trigonal Ti2Mo2CN3 (P3m1) (-0.5% uniaxial deformation along [0001]) was studied in rev-vdW-DF2 (remark: doubtful), where its density of states within about 0.2 eV of the Fermi level equals 0.639 states/eV per atom, its spin polarisation near the Fermi level equals -10.56 % and its largest spin moment on one atom equals 0.374 μB. hexagonal ordered Ta0.5Nb0.5N (P-6m2) was studied in WC, where its density of states within about 0.2 eV of the Fermi level equals 0.076 states/eV per atom. Within optB88-vdW, monoclinic NbSn2Te6 (C2/m) (lattice fixed to that of NbPt2Te6) is found to have a density of states within about 0.2 eV of the Fermi level of 0.560 states/eV per atom. Within optB86b-vdW, Zr3STe5 (P3m1) is found to have a density of states within about 0.2 eV of the Fermi level of 0.309 states/eV per atom. Within r2SCAN, trigonal Co3Ni4Cu3 (P3m1) (under biaxial strain of +1% in the (0001) plane) is found to have a density of states within about 0.2 eV of the Fermi level of 0.756 states/eV per atom, a spin polarisation near the Fermi level of -59.34 %, a largest spin moment on one atom of 2.026 μB, an energy relative to the unstrained cell of 3.087 meV/atom and a mean in-plane stress, positive in tension of 4.295 GPa. Within PBEsol, a sheet of InAsS4 (+4% biaxial strain in its plane) (remark: doubtful: the average over energy may be far from the value at the Fermi level itself, and can even change the other way) is found to have a density of states within about 0.2 eV of the Fermi level of 0.468 states/eV per atom. anti-CdI2-type Ti2O (P-3m1) (+1% biaxial strain in the (0001) plane) was studied in LDA, where its density of states within about 0.2 eV of the Fermi level equals 0.357 states/eV per atom, its energy relative to the unstrained cell equals 2.650 meV/atom and its mean in-plane stress, positive in tension equals 3.598 GPa. Within PBE, rhombohedral PbBi (R-3m) is found to have a density of states within about 0.2 eV of the Fermi level of 0.562 states/eV per atom, a mean Fermi velocity of 11.29 10⁵ m/s and an energy relative to the C2/m structure of -36.91 meV/atom. Within WC, Ru2FePb (Fm-3m) (remark: doubtful) is found to have a density of states within about 0.2 eV of the Fermi level of 0.559 states/eV per atom and a spin polarisation near the Fermi level of 54.17 %. Within PBE, L12 titanium trialuminide (Pm-3m) is found to have a density of states within about 0.2 eV of the Fermi level of 0.588 states/eV per atom and a mean Fermi velocity of 5.170 10⁵ m/s. monoclinic TiNb2TaC4 (P2/m) was studied in LDA, where its density of states within about 0.2 eV of the Fermi level equals 0.349 states/eV per atom. monoclinic RuCo (Cm) (-3% uniaxial deformation along [001]) was studied in PBE, where its density of states within about 0.2 eV of the Fermi level equals 1.252 states/eV per atom, its spin polarisation near the Fermi level equals -2.08 % and its largest spin moment on one atom equals 0.803 μB. Within PBE, rhombohedral tetratin triphosphide (R-3m) (-0.75% uniaxial deformation along [11-20]) is found to have a density of states within about 0.2 eV of the Fermi level of 0.316 states/eV per atom, an energy relative to the unstrained cell of 0.347 meV/atom and a uniaxial stress, positive in tension of -0.597 GPa. rhombohedral TaTiSi2 (R-3m) (under biaxial strain of -2% in the (0001) plane) was studied in PBE, where its density of states within about 0.2 eV of the Fermi level equals 0.565 states/eV per atom and its mean Fermi velocity equals 4.217 10⁵ m/s. Within PBEsol, RbFePBr (Cc) (remark: doubtful) is found to have a density of states within about 0.2 eV of the Fermi level of 0.644 states/eV per atom. Within PBE, WMo3N4 (Imm2) (-2.4% uniaxial strain along [001]) is found to have a density of states within about 0.2 eV of the Fermi level of 0.515 states/eV per atom. Within PBE, tetragonal ordered PtGe0.5Si0.5 (P4/mmm) (8 GPa) is found to have a density of states within about 0.2 eV of the Fermi level of 0.469 states/eV per atom and a mean Fermi velocity of 6.708 10⁵ m/s. Within PBEsol, heazlewoodite-type trinickel diselenide (-1.5% (0001) biaxial strain, out-of-plane dimension fixed) is found to have a density of states within about 0.2 eV of the Fermi level of 0.388 states/eV per atom, an energy relative to the unstrained cell of 7.285 meV/atom and a mean in-plane stress, positive in tension of -5.378 GPa. TaMo (Cmmm) was studied in r2SCAN, where its density of states within about 0.2 eV of the Fermi level equals 0.668 states/eV per atom and its mean Fermi velocity equals 6.956 10⁵ m/s. B2 MgY was studied in LDA, where its density of states within about 0.2 eV of the Fermi level equals 1.289 states/eV per atom, its mean Fermi velocity equals 2.794 10⁵ m/s, its Drude plasma energy (mean over directions) equals 3.732 eV and its resistivity times mean free path, ρλ (mean over directions) equals 11.31 10⁻¹⁶ Ω m². As measured, Co0.5Pd0.5 (alloy, Fm-3m) has an ordered moment of 1.97 μB (for Co, magnetic diffuse neutron scattering). Within PBEsol, orthorhombic CoPd (Pmm2) (FM ordering) is found to have a density of states within about 0.2 eV of the Fermi level of 1.038 states/eV per atom, a spin polarisation near the Fermi level of -72.95 % and a largest spin moment on one atom of 1.926 μB. Within r2SCAN+rVV10, hexagonal ThPd2H2 (P6/mmm) is found to have a density of states within about 0.2 eV of the Fermi level of 0.395 states/eV per atom. orthorhombic ScNbH2 (Pmmm) (+3.6% (100) biaxial strain, out-of-plane dimension fixed) was studied in PBE, where its density of states within about 0.2 eV of the Fermi level equals 0.472 states/eV per atom, its energy relative to the unstrained cell equals 24.52 meV/atom and its mean in-plane stress, positive in tension equals 8.960 GPa. hcp tantalum (P6_3/mmc) was studied in PBEsol, where its density of states within about 0.2 eV of the Fermi level equals 1.293 states/eV per atom and its mean Fermi velocity equals 4.909 10⁵ m/s. NaIn3 (Pm-3m) (on the lattice of NaPb3) was studied in PBEsol (remark: doubtful: the k-mesh, or the interpolation on it, may be too coarse), where its density of states within about 0.2 eV of the Fermi level equals 0.537 states/eV per atom. tetragonal CoNiCu (I4mm) was studied in SCAN, where its density of states within about 0.2 eV of the Fermi level equals 0.674 states/eV per atom, its mean Fermi velocity equals 3.956 10⁵ m/s, its spin polarisation near the Fermi level equals -60.58 % and its largest spin moment on one atom equals 1.926 μB. tetragonal LiHgSnSb2 (P-4m2) was studied in PBE, where its density of states within about 0.2 eV of the Fermi level equals 0.301 states/eV per atom. Within rev-vdW-DF2, 1T-chromium disulfide (-2.4% uniaxial deformation along [1-100]) is found to have a density of states within about 0.2 eV of the Fermi level of 0.678 states/eV per atom, a mean Fermi velocity of 2.583 10⁵ m/s, a spin polarisation near the Fermi level of 85.80 %, a largest spin moment on one atom of 2.273 μB, an energy relative to the unstrained cell of 3.805 meV/atom and a uniaxial stress, positive in tension of -2.882 GPa. ZrRuSi (P-62m) was studied in AM05, where its density of states within about 0.2 eV of the Fermi level equals 0.460 states/eV per atom. Within rev-vdW-DF2, AuPb2Sn2 (Ccc2) (+2% biaxial strain in the (001) plane) is found to have a density of states within about 0.2 eV of the Fermi level of 0.567 states/eV per atom, an energy relative to the unstrained cell of 2.788 meV/atom and a mean in-plane stress, positive in tension of 0.737 GPa. Within PBE, Sr2RuTiO6 (P4/mmm) (remark: doubtful) is found to have a density of states within about 0.2 eV of the Fermi level of 0.369 states/eV per atom, a spin polarisation near the Fermi level of 5.63 % and a largest spin moment on one atom of 0.104 μB. tetragonal HgBa2CuO4 (P4/mmm) (under biaxial strain of +3% in the (001) plane) was studied in LDA, where its density of states within about 0.2 eV of the Fermi level equals 0.097 states/eV per atom, its energy relative to the unstrained cell equals 16.83 meV/atom and its mean in-plane stress, positive in tension equals 5.026 GPa.